First-principles data

HSE06 hybrid DFT run on SnIn (space group P4/mmm) finished: density of states within about 0.2 eV of the Fermi level = 0.409 states/eV per atom
r2SCAN meta-GGA run on Ca2RhNi2 (space group Immm) finished: resistivity at 300 K = 14 μΩ cm
rVV10 run on CaKSb (space group P4/nmm) (remark: doubtful) finished: electron effective mass = 0.23 m_e
PET-MAD-S 1.6 (machine-learned potential) run on Hf3Sr3Sb2P4 (space group P-1) finished: shear modulus (Hill average) = 46.68 GPa, Young's modulus (Hill average) = 114.3 GPa, Poisson's ratio (Hill average) = 0.225, longitudinal speed of sound in a polycrystal = 4.511 km/s, transverse speed of sound in a polycrystal = 2.688 km/s, elastic Debye temperature = 303.1 K
DFT (PBEsol) run on AgK2Sb (space group Cmcm) finished: lowest optical phonon at the zone centre (negative if imaginary) = 56.98 cm⁻¹, mean electronic relative permittivity = 7.569, long-wavelength refractive index (mean over directions) = 2.751
r2SCAN meta-GGA run on AlCu2Ni2 (space group I4/mmm) (remark: without LO-TO splitting) finished: highest zone-center phonon = 338 cm-1
r2SCAN meta-GGA run on Zr4C2SbTe (space group P-6m2) finished: volume = 18 Å³/atom
HSE06+D3(BJ) run on Hf3Te2 (space group I4/mmm) (remark: without LO-TO splitting) finished: highest zone-center phonon = 180 cm-1
DFT-LDA run on L12 Pd3Fe, +3% biaxial strain in the (110) plane finished: volume = 14 Å³/atom
r2SCAN meta-GGA run on BiAu2LiCl6 (space group R-3) finished: calculated smallest direct gap = 2.679 eV
DFT (PBEsol) run on Cd2Si2P3As (space group C2) finished: hole mass (harmonic mean over directions) = 0.223 m_e, shear modulus (Hill average) = 38.13 GPa, Young's modulus (Hill average) = 98.49 GPa, Poisson's ratio (Hill average) = 0.292, longitudinal speed of sound in a polycrystal = 5.483 km/s
r2SCAN+D3(BJ) run on NbInO4 (space group P2/c), at 2 GPa finished: volume = 12 Å³/atom [lab value: NbInO4 (P2/c) at ambient pressure: volume = 11.96 Å³/atom (diffraction)]
DFT (PBEsol) run on Ti6PdPt (space group Pm-3), +2.25% biaxial strain in the (110) plane, other dimensions held finished: lowest optical phonon at the zone centre (negative if imaginary) = 116.1 cm⁻¹
DFT (PBEsol) run on scheelite-type LuVO4 (space group I41/a) finished: mean electronic relative permittivity = 5.338, long-wavelength refractive index (mean over directions) = 2.310, birefringence (extraordinary less ordinary index) = -0.123
PET-OMat-S (machine-learned potential) run on ordered Sr0.5Ca0.5IrSi (space group P4mm) finished: elastic constant C44 = 33.63 GPa, Poisson's ratio (Hill average) = 0.177, longitudinal speed of sound in a polycrystal = 3.881 km/s, transverse speed of sound in a polycrystal = 2.430 km/s, elastic Debye temperature = 285.1 K
MACE-MPA-0 (machine-learned potential) run on GaInYLa (space group P4mm) finished: volume = 27 Å³/atom